[HSE06@PBE] Ca3MgF8 (Cmmm, no. 65): calculated Eg = 8.6 eV
[PET-OMAD-S (machine-learned potential)] MgCd2Se3 (P21): volume = 27 Å³/atom
[revPBE] Al3InN4 (P-43m, no. 215), using the InGa3N4 cell parameters: calculated Eg = 2.0 eV
[GGA-PBEsol] CdCo3O4 (Pm, no. 6) (remark: not the ground state): average distance from the Co site to its 4 nearest neighbors = 1.931 Å
[HSE06] ZrSnS4, ultrathin sheet: electron affinity χ = 6.0 eV
[GGA-PBE] Nb2IrCo (P4/mmm, no. 123): near-Fermi-level density of states (DOS, window half-width ≈ 0.4 eV) = 1.018 states/eV per atom
[PET-OMat-S (machine-learned potential)] RuPd2NiSi4 (Pm, no. 6): bulk elastic modulus = 164 GPa
[SevenNet-l3i5 (machine-learned potential)] Ba2SnMnO6 (P4/mmm, no. 123) (remark: not the ground state): bulk elastic modulus = 128 GPa
[GGA-PBEsol] TaWCo6 (P-6m2), -3.6% biaxial strain in the (11-20) plane: lattice constant a = 4.977 Å, c = 3.918 Å, density ρ = 13.71 g/cm3, nearest-neighbor distance averaged over all atoms = 2.408 Å, distance from tantalum to the closest atom in its first coordination shell = 2.480 Å, first-shell Ta bond distance (max.) = 2.625 Å
[HSE06@PBE] Al2PAs (P3m1, no. 156), uniaxial strain ∥ [0001]: -2%: calculated minimum direct band gap = 2.546 eV
[SevenNet-l3i5+D3(BJ) (machine-learned potential)] K2MnF4 (I4/mmm), +0.5% biaxial strain in the (001) plane: ΔE vs. the undeformed cell = 0.222 meV atom⁻¹, ⟨σ∥⟩ (tension positive) = 0.409 GPa
[GGA-PBE] Nd2Cr17C3 (R-3m, no. 166) (remark: 4f levels left out): calculated band gap on the k-point mesh, which may exceed the true gap (0 if below 0.1 eV) = 0.00 eV
[PBE+D3(BJ)] Se (Pm-3m, no. 221): volume = 22 Å³/atom [experiment: Se (P21/c): volume = 29.81 Å³/atom (299 K, diffraction)]
[GGA-PBE] TiRuO3 (R3c): reciprocal of the direction-averaged inverse hole effective mass = 0.816 m_0
[MACE-MPA-0 (machine-learned potential)] Ni2GeNb (Pmmn, no. 59): Voigt–Reuss–Hill shear modulus = 61.44 GPa, Hill Young's modulus EH = 165.9 GPa
[r²SCAN] HfSe2, ultrathin sheet: electron affinity χ = 4.9 eV